Q: What does DFT-r2SCAN give for Al3N2P (P3m1)?
A: The volume is 13.2 A^3/atom.

Task: estimate the MACE-MPA-0+D3(BJ) (machine-learned potential) result for PrBiTe2Cl2 (P4mm) (+0.5% uniaxial strain parallel to [110]).
Answer: volume 27.9 A^3/atom

Task: estimate the DFT-r2SCAN result for NbMoN2 (P-6m2).
Answer: volume 10.4 A^3/atom

Task: estimate the GFN1-xTB (tight binding) result for InGaAl2P4 (Cm).
Answer: volume 22.7 A^3/atom

Q: What does rev-vdW-DF2 give for MoReSe4 (P-6m2)?
A: The volume is 20.3 A^3/atom.

Q: What does PET-OMAD-S (machine-learned potential) give for aluminium diboride (P6/mmm) ((10-10) biaxial strain, ε = +0.75%)?
A: The volume is 8.6 A^3/atom.

Task: estimate the DFT-PBEsol result for CsKGe2Br6 (Pm).
Answer: volume 34.5 A^3/atom

Task: estimate the PET-OMAD-S (machine-learned potential) result for Ni6BSi2 (P-62m) (+0.8% biaxial strain in the (10-10) plane).
Answer: volume 10.0 A^3/atom
As measured, unstrained Ni6BSi2 (P-62m) has a volume of 10.38 Å³/atom (diffraction).

Task: estimate the DFT-PBEsol result for YLuO3 (R3c).
Answer: volume 13.8 A^3/atom

Task: estimate the DFT-PBEsol result for MnGaSe2Br (P2/m) (remark: not the ground state).
Answer: volume 23.6 A^3/atom

Task: estimate the AM05 result for YScTa2O8 (P2) ((001) biaxial strain, ε = -1.6%).
Answer: volume 11.7 A^3/atom

Q: What does SevenNet-l3i5 (machine-learned potential) give for Ta3AlC2 (P63/mmc) (-1.5% uniaxial strain along [0001])?
A: The volume is 13.4 A^3/atom.
When unstrained Ta3AlC2 (P63/mmc) is measured, the volume is 13.32 Å³/atom (293 K, diffraction).

Task: estimate the SevenNet-l3i5 (machine-learned potential) result for CaMg2As2 (P-3m1).
Answer: volume 23.8 A^3/atom
In experiments on it, the volume is 23.26 Å³/atom (diffraction).

Q: What does PET-OMAD-S (machine-learned potential) give for GaScO3 (R3c) (+1.6% uniaxial strain parallel to [11-20])?
A: The volume is 10.6 A^3/atom.

Task: estimate the MACE-MPA-0 (machine-learned potential) result for MgCd3Te4 (P3m1) (+3% uniaxial strain parallel to [11-20]).
Answer: volume 36.6 A^3/atom

Task: estimate the DFT-PBEsol result for InGaSe2 (I222) (+0.75% biaxial strain in the (001) plane).
Answer: volume 24.7 A^3/atom

Q: What does DFT-PBEsol give for MnFePtPd (Pmmm) (at p = 2.5 GPa)?
A: The volume is 13.3 A^3/atom.

Q: What does SevenNet-l3i5 (machine-learned potential) give for Li16Ta2N8O (R-3)?
A: The volume is 9.8 A^3/atom.

Task: estimate the rigid-ion Morse (force field) result for tin(IV) oxide (P42/nmc).
Answer: volume 11.8 A^3/atom
Measurements on SnO2 (P42/mnm) find a volume of 11.97 Å³/atom (diffraction).

Task: estimate the DFT-PBE result for MnNbSb2 (P-3m1).
Answer: volume 21.3 A^3/atom

Q: What does AM05 give for Ba2TiNbO6 (P4/mmm) (at p = 5 GPa)?
A: The volume is 12.8 A^3/atom.

Q: What does PBEsol+U give for Mn2SeSO8 (Amm2) (spins ferromagnetic)?
A: The volume is 13.0 A^3/atom.

Q: What does PET-OMat-S (machine-learned potential) give for LuSbPNF2 (Pm) (+2.4% biaxial strain in the (010) plane)?
A: The volume is 19.1 A^3/atom.

Q: What does SevenNet-l3i5+D3(BJ) (machine-learned potential) give for tetragonal bismuthyl chloride (P4/nmm)?
A: The volume is 18.6 A^3/atom.
Experimentally, it has a volume of 18.59 Å³/atom (diffraction).

Q: What does DFT-PBE give for MgLi2Sn (Fm-3m)?
A: The volume is 18.7 A^3/atom.

Task: estimate the PET-OMAD-S (machine-learned potential) result for Nb5Ga13 (Cmmm).
Answer: volume 15.7 A^3/atom
As measured, Nb5Ga13 (Cmmm) has a volume of 15.99 Å³/atom (diffraction).

Q: What does DFT-PBEsol give for Al2Cu (I4/mmm) (-2% uniaxial strain parallel to [100])?
A: The volume is 14.1 A^3/atom.
When unstrained Al2Cu (I4/mcm) is measured, the volume is 14.96 Å³/atom (diffraction).

Q: What does PET-MAD-S 1.6 (machine-learned potential) give for HfTaMoC3 (P-3m1)?
A: The volume is 11.3 A^3/atom.

Task: estimate the DFT-PBE result for CuIn2Al3O8 (Cm) ((001) biaxial strain, ε = -1.6%).
Answer: volume 11.2 A^3/atom

Task: estimate the DFT-PBE result for TiSi3O8 (C222).
Answer: volume 9.5 A^3/atom

Task: estimate the DFT (LDA) result for HfZr3Se8 (P-43m).
Answer: volume 23.0 A^3/atom

Q: What does DFT (LDA) give for B2NP (R3m)?
A: The volume is 8.5 A^3/atom.